Calculated properties

crystal  symmetry  measured  functional  volume per atom [A^3/atom]
monoclinic HfSi2N4  P21/c  -  r²SCAN  11.1
triclinic K11Co13O24  P1  -  r²SCAN+U  14.7
monoclinic Na2HfS3  C2/m  -  HSE  20.9
trigonal ScGa3O3  P-31m  -  r²SCAN  15.5
trigonal Ca2SnI3  P-3m1  -  r²SCAN+rVV10  37.9
rhombohedral Hf2Mn3Al  R-3m  -  r²SCAN  16.3
HgTa4O11  C2/c  -  r²SCANh  12.3
orthorhombic LaCoAl4  Pmma  volume 18.40 Å³/atom (diffraction)  r²SCAN  18.1
monoclinic CuSc3O5  P21/m  -  r²SCAN  12.5
Ti2V3S6  R-3  -  r²SCAN  16.6
monoclinic AuInMoS4  P21  -  r²SCAN+rVV10  21.3
monoclinic MnWO3(SeO4)  P21/c  -  r²SCAN+U+rVV10  12.7
orthorhombic Na4Mg4Pb3  Immm  -  r²SCAN  25.4
MnBe2Sb  P21  -  r²SCAN+rVV10  14.7
rhombohedral CaBi2TeSe3  R-3m  -  r²SCAN  30.6
monoclinic Ag3PdGaO4  P21/m  -  r²SCAN  13.2